First-principles data

According to GGA-PBEsol, hexagonal W₃N (P6₃22, #182) (remark: without LO-TO splitting) has a highest zone-center phonon frequency of 638 cm⁻¹.
At the GGA-PBEsol level, Ti5Pt3 (P4/mmm) (remark: without LO-TO splitting) shows a highest zone-center phonon frequency of 303 cm⁻¹.
According to r²SCAN, Ta4ZrNbW2Co4 (Amm2) (+1.5% biaxial strain in the (001) plane) (remark: without LO-TO splitting) has a highest zone-center phonon frequency of 316 cm⁻¹.
At the GGA-PBEsol level, trigonal Ba₂SeH₂ (P3̄m1, #164) (8 GPa) (remark: without LO-TO splitting) shows a highest zone-center phonon frequency of 857 cm⁻¹.
According to r²SCAN+D3(BJ)-ATM, LuCuO2 (R-3m) (remark: without LO-TO splitting) has a highest zone-center phonon frequency of 696 cm⁻¹.
At the GGA-PBEsol level, orthorhombic BeCdSe₂ (Pmn2₁, #31) (remark: without LO-TO splitting) shows a highest zone-center phonon frequency of 518 cm⁻¹.
According to SevenNet-0 (machine-learned potential), trigonal LaCu₂InO₄ (P3̄m1, #164) (remark: without LO-TO splitting) has a highest zone-center phonon frequency of 744 cm⁻¹.
At the EAM (force field) level, Ti6PdPt (Pm-3) (+2.25% biaxial strain in the (110) plane, other dimensions held) (remark: without LO-TO splitting) shows a highest zone-center phonon frequency of 385 cm⁻¹.
According to GGA-PBEsol, Sn2SSeTe2 (C2) (remark: without LO-TO splitting) has a highest zone-center phonon frequency of 294 cm⁻¹.
At the MACE-MPA-0 (machine-learned potential) level, rhombohedral MgHg₃S₂Te₂ (R3m, #160) ((0001) biaxial strain, ε = +2%) (remark: without LO-TO splitting) shows a highest zone-center phonon frequency of 257 cm⁻¹.
At the r²SCAN+D3(BJ) level, LiI (P-3m1) (+0.5% uniaxial strain along [1-100]) (remark: without LO-TO splitting) shows a highest zone-center phonon frequency of 296 cm⁻¹. In experiments on LiI (Fm-3m), the highest zone-centre phonon is 144 cm⁻¹ (film, far-infrared transmission).
According to HSE, CaAu3B (P4mm) (remark: without LO-TO splitting) has a highest zone-center phonon frequency of 481 cm⁻¹.
According to rev-vdW-DF2, Mg2Al2Se3Te2 (P-3m1) (remark: without LO-TO splitting) has a highest zone-center phonon frequency of 450 cm⁻¹.
At the r²SCAN level, triclinic Ag₂TaNb₅O₁₆ (P1, #1) (remark: without LO-TO splitting) shows a highest zone-center phonon frequency of 892 cm⁻¹.
According to EAM (force field), Ti3Cu2 (I4/mmm) (on the lattice of Zr3Cu2) (remark: without LO-TO splitting) has a highest zone-center phonon frequency of 215 cm⁻¹.
At the HSE12s level, rhombohedral SrIrZn₂ (R3m, #160) ((0001) biaxial strain, ε = -4.5%) (remark: without LO-TO splitting) shows a highest zone-center phonon frequency of 273 cm⁻¹.
According to GGA-PBEsol, hexagonal InGaO3 (P63/mmc) (remark: without LO-TO splitting) has a highest zone-center phonon frequency of 649 cm⁻¹.
According to HSE, RhPt3Zn4 (P4/mmm) (remark: without LO-TO splitting) has a highest zone-center phonon frequency of 230 cm⁻¹.
According to optB88-vdW, Li2ZnSiTe4 (I-42m) (remark: without LO-TO splitting) has a highest zone-center phonon frequency of 372 cm⁻¹.
At the r²SCAN level, cubic Be₄S₃O (P4̄3m, #215) (keeping the Be₄Se₃O lattice) (remark: without LO-TO splitting) shows a highest zone-center phonon frequency of 639 cm⁻¹.
At the MACE-MPA-0 (machine-learned potential) level, tetragonal IrPdGe₄ (P4/mmm, #123) (remark: without LO-TO splitting) shows a highest zone-center phonon frequency of 191 cm⁻¹.
At the GGA-PBEsol level, WNi3 (I4/mmm) (at 5 GPa) (remark: without LO-TO splitting) shows a highest zone-center phonon frequency of 279 cm⁻¹.
At the r²SCAN level, Hf2S (P63/mmc) (remark: without LO-TO splitting) shows a highest zone-center phonon frequency of 320 cm⁻¹.
According to r²SCAN, 1T-palladium diselenide (uniaxially strained by -2% along [0001]) (remark: without LO-TO splitting) has a highest zone-center phonon frequency of 229 cm⁻¹. In the lab, unstrained PdSe2 (orthorhombic puckered pentagonal layered, Pbca) shows a highest zone-centre phonon of 271.5 cm⁻¹ (300 K, Raman).
At the r²SCAN level, tetragonal BaLaCuO₄ (I4mm, #107) (remark: without LO-TO splitting) shows a highest zone-center phonon frequency of 561 cm⁻¹.
According to PET-MAD-S 1.6 (machine-learned potential), cubic NaSrSb (F4̄3m, #216) (remark: without LO-TO splitting) has a highest zone-center phonon frequency of 145 cm⁻¹.
According to HSE, B19 WIr ((001) biaxial strain, ε = +0.8%) (remark: without LO-TO splitting) has a highest zone-center phonon frequency of 188 cm⁻¹.
According to HSE, tetragonal CdHfZn (I4mm, #107) (remark: without LO-TO splitting) has a highest zone-center phonon frequency of 170 cm⁻¹.
According to EAM (force field), hexagonal Mg₂PdAl (P6₃/mmc, #194) (remark: without LO-TO splitting) has a highest zone-center phonon frequency of 304 cm⁻¹.
At the PET-OMAD-S (machine-learned potential) level, trigonal NbSi₅C₆ (P3m1, #156) (remark: without LO-TO splitting) shows a highest zone-center phonon frequency of 862 cm⁻¹.
According to HSE, orthorhombic LaMoN₃ (Cmcm, #63) (remark: without LO-TO splitting) has a highest zone-center phonon frequency of 969 cm⁻¹.
At the GGA-PBEsol level, Al6P2As3Sb (P-4m2) (remark: without LO-TO splitting) shows a highest zone-center phonon frequency of 431 cm⁻¹.